Within HSE06 hybrid DFT, VW (Fd-3m) ((111) biaxial strain, ε = +1.5%) is found to have an atomic volume of 14.5 Å³/atom.
Within SevenNet-l3i5 (machine-learned potential), Ca2Sb (P4/nmm) is found to have an atomic volume of 32.3 Å³/atom. In the lab, Ca2Sb (I4mm) shows a volume of 30.04 Å³/atom (diffraction).
B2 VRu (Pm-3m) was studied in r2SCAN meta-GGA, where its atomic volume equals 13.4 Å³/atom. When it is measured, the volume is 13.37 Å³/atom (diffraction).
Within r2SCAN meta-GGA, Mg3SeO2 (Cmc21) is found to have an atomic volume of 15.1 Å³/atom.
Within PET-OMAD-S (machine-learned potential), HfNb2AlC4 (Pmmm) is found to have an atomic volume of 11.0 Å³/atom.
TiMoSSe3 (P3m1) ((0001) biaxial strain, ε = +0.8%) was studied in HSE06+D3(BJ), where its atomic volume equals 19.3 Å³/atom.
Within revTPSS, ordered Ge0.25Si0.75 (P-4m2) (under 6 GPa) is found to have an atomic volume of 19.2 Å³/atom.
Within r2SCAN0, BeMg2ZnTe4 (P-42m) is found to have an atomic volume of 29.1 Å³/atom.
Within DFT-LDA, ZrRhAs (F-43m) is found to have an atomic volume of 18.0 Å³/atom.
Y3Sc2InN6 (C2/m) (+2.4% axial strain in the [010] direction) was studied in MACE-MPA-0+D3(BJ) (machine-learned potential), where its atomic volume equals 13.3 Å³/atom.
In3Ga3N4As2 (P3m1) was studied in PET-MAD-S 1.6+D3(BJ) (machine-learned potential), where its atomic volume equals 16.6 Å³/atom.
TiW3CN3 (Amm2) was studied in DFT (PBEsol), where its atomic volume equals 9.9 Å³/atom.
BaGeSi (P-6m2) was studied in AM05, where its atomic volume equals 25.8 Å³/atom.
Within rVV10, LuHAt2 (P63/mmc) is found to have an atomic volume of 27.8 Å³/atom.
Within DFT-LDA, Ti3Ga (I4/mmm) is found to have an atomic volume of 15.2 Å³/atom. When Ti3Ga (P63/mmc) is measured, the volume is 16.54 Å³/atom (diffraction).
NbRuCuAl (F-43m) was studied in r2SCAN-L, where its atomic volume equals 14.5 Å³/atom.
Ti7Ir (Pm-3) was studied in DFT (PBEsol), where its atomic volume equals 15.8 Å³/atom.
Within r2SCAN+rVV10, Ni2AlGe (P4/mmm) is found to have an atomic volume of 11.8 Å³/atom.
PbSnSSe (R3m) (+0.8% axial strain in the [1-100] direction) was studied in r2SCAN+rVV10, where its atomic volume equals 26.6 Å³/atom.
W2Mo2GeSi7 (P4mm) was studied in PET-MAD-S 1.6 (machine-learned potential), where its atomic volume equals 13.5 Å³/atom.
rock-salt HfC (Fm-3m) was studied in MS2, where its atomic volume equals 12.4 Å³/atom.
Within EAM (force field), Co10TiAl (Imm2) is found to have an atomic volume of 12.0 Å³/atom.
Within HSE06 hybrid DFT, Ba2CuO2Se (P4/mmm) is found to have an atomic volume of 20.1 Å³/atom.
Within r2SCAN meta-GGA, Sr2CaPbTe4 (P2/m) is found to have an atomic volume of 35.8 Å³/atom.
Within PET-OMAD-S (machine-learned potential), Sc3Ru2Au (P4/mmm) is found to have an atomic volume of 16.8 Å³/atom.
Within r2SCAN meta-GGA, ZnPb2Sn2Te5 (Imm2) is found to have an atomic volume of 32.0 Å³/atom.
Within r2SCAN meta-GGA, NbAs2 (C2/m) ((001) biaxial strain, ε = +1%) is found to have an atomic volume of 18.5 Å³/atom. Measurements on unstrained NbAs2 (C2/m) find a volume of 18.01 Å³/atom (295 K, diffraction).
Within SG4, Sr4SnTe5 (I4/mmm) (+0.75% axial strain in the [001] direction) is found to have an atomic volume of 35.3 Å³/atom.
Ti2TaNbN4 (I4/mmm) was studied in DFT (PBEsol), where its atomic volume equals 9.9 Å³/atom.
MgZn2O3 (I4/mmm) was studied in r2SCAN meta-GGA, where its atomic volume equals 9.6 Å³/atom.
Within TM, Sc2ZnO4 (R3m) is found to have an atomic volume of 12.4 Å³/atom.
Within HSE06 hybrid DFT, Sc3Al2AgSe8 (R3m) is found to have an atomic volume of 23.9 Å³/atom.